Calculated properties

Crystal & Symmetry & System & Theory & Remark & Result & experimental value \\
\hline
ordered Sr0.5Ca0.5Si2 & P-3m1 & - & LDA & - & average DOS within approximately ±0.2 eV of the Fermi level 0.225 states/eV per atom & - \\
rutile hafnium oxide & - & biaxially strained by +2% in the (001) plane, cell otherwise fixed & HSE06 & - & computed band gap 5.47 eV & unstrained HfO2 (phase not stated): band gap 5.6 eV \\
TaNbWMo & P4mm & - & SCAN+rVV10 & - & atomic volume 16.4 Å3/atom & - \\
In2Al5Sb4As3 & R3m & at 1 GPa & HSE06 & - & wavenumber of the lowest-lying optical phonon at the Brillouin zone centre (negative if imaginary) 28.56 cm-1 & - \\
BaCl2HgO2Sn & Cm & - & r²SCAN & - & Debye characteristic temperature from elastic data 189.5 K & - \\
MAX-phase CGaTa2 & - & - & SevenNet-l3i5 (machine-learned potential) & without LO-TO splitting & ω_max(Γ) 600 cm-1 & - \\
AuMg3Pt2 & P4/mmm & - & SCAN & - & average DOS within approximately ±0.2 eV of the Fermi level 0.221 states/eV per atom & - \\
bismuth selenochloride & P3m1 & - & r2SCAN+D4 & - & atomic volume 30.1 Å3/atom & - \\
Ca4BiSeSI & I-4m2 & - & LDA & - & Debye characteristic temperature from elastic data 278.0 K & - \\
Be2Mg2SeTe3 & R3m & - & r²SCAN & - & static k value 8.0 & - \\
Cu4MgSc & F-43m & - & r2SCAN+D3(BJ)-ATM+SOC & - & enthalpy of formation -0.24 eV per atom & - \\
rutile germanium dioxide & P42/mnm & [001]–[100] shear strain: +3.6% & r²SCAN & - & wavenumber of the lowest-lying optical phonon at the Brillouin zone centre (negative if imaginary) 165.6 cm-1; one-third of the trace of the high-frequency dielectric tensor 4.013; n∞ (orientational average) 2.003 & unstrained GeO2 (P42/mnm): electronic permittivity 4.4 (along c); unstrained GeO2 (tetragonal, rutile, P42/mnm): refractive index 2.05 \\
AuLaSe2 & Pnnm & - & r²SCAN & - & enthalpy of formation -1.48 eV per atom & - \\
Lu2TaNbO8 & P2 & - & HSE06 & doubtful: it includes the strain energy of another functional's geometry & formation energy referenced to the P2/c phases of LuTaO4 and LuNbO4 0.622 meV/atom & - \\
zinc indium telluride & R3m & - & SevenNet-l3i5+D3(BJ) (machine-learned potential) & - & enthalpy of formation -0.25 eV per atom & - \\
manganese(II) oxide & Cmc21 & - & PBEsol & - & atomic volume 12.0 Å3/atom & MnO (Fm-3m): volume 10.97 Å³/atom (diffraction) \\
Al2In3P4Sb & R3m & - & HSE06 & - & enthalpy of formation -0.37 eV per atom & - \\
gallium niobate & F-43m & +1.5% strain applied along the [110] axis & N12 & - & wavenumber of the lowest-lying optical phonon at the Brillouin zone centre (negative if imaginary) 43.19 cm-1; one-third of the trace of the high-frequency dielectric tensor 2.361; n∞ (orientational average) 1.537 & - \\
InSr2 & I4/mmm & - & PET-MAD-S 1.6 (machine-learned potential) & - & wavenumber of the lowest-lying optical phonon at the Brillouin zone centre (negative if imaginary) 72.92 cm-1 & - \\
MgPt6Cu & Fm-3m & - & PET-OMAD-S (machine-learned potential) & - & G_VRH 78.84 GPa; Young's modulus (Voigt–Reuss–Hill average) 210.0 GPa; second-order elastic constant C11 278.2 GPa; second-order elastic constant C12 173.0 GPa; second-order elastic constant C44 103.4 GPa; Voigt-Reuss-Hill Poisson ratio ν_VRH 0.332 & - \\
Pd4Zn2CdSn & P4/mmm & - & PET-OMAD-S (machine-learned potential) & doubtful: it relaxed to a cell whose proportions differ from the given one's by over 8% & bulk elastic modulus 135 GPa & - \\
AsGa2In2Sb3 & P3m1 & biaxially strained by +3% in the (0001) plane, cell otherwise fixed & PBEsol & - & average DOS within approximately ±0.2 eV of the Fermi level 0.090 states/eV per atom; energy relative to the unstrained structure 17.67 meV/atom; mean in-plane stress σ∥ (positive = tensile) 2.929 GPa & - \\
MnSnTl & I4mm & - & LDA & without LO-TO splitting & ω_max(Γ) 151 cm-1 & - \\
Ga2MgSe2Te2 & C2 & - & PBEsol & - & transverse elastic wave velocity in the polycrystal 1.884 km/s; Debye characteristic temperature from elastic data 205.2 K; directionally averaged hole effective mass (harmonic mean) 0.264 mₑ & - \\
chlorine monofluoride & P21/c & 1.5 GPa & HSE06+D3 & - & wavenumber of the lowest-lying optical phonon at the Brillouin zone centre (negative if imaginary) 55.76 cm-1 & - \\
GeS3Sb & R-3 & - & r2SCAN+D3(BJ) & without LO-TO splitting & ω_max(Γ) 385 cm-1 & - \\
CClF3 & Cmc21 & at 8 GPa & HSE06+D3 & - & computed Eg (direct) 8.773 eV & - \\
Pd3W & I4/mmm & -1% strain applied along the [110] axis & HSE06 & - & atomic volume 14.6 Å3/atom & - \\
L21 InNi2Ti & - & - & r²SCAN & - & wavenumber of the lowest-lying optical phonon at the Brillouin zone centre (negative if imaginary) 119.9 cm-1 & - \\
silicon phosphide & P-3m1 & - & HSE12 & - & computed band gap 0.99 eV & SiP (Cmc21): band gap 1.71 eV \\
Mn2Sn2Sr & I4/mmm & - & HSE06 & - & magnetic moment per atom 0.00 Bohr magnetons per atom & - \\
Ag2As2Ca & P-3m1 & - & HSE06 & doubtful: it includes the strain energy of another functional's geometry & enthalpy of formation -0.32 eV per atom & - \\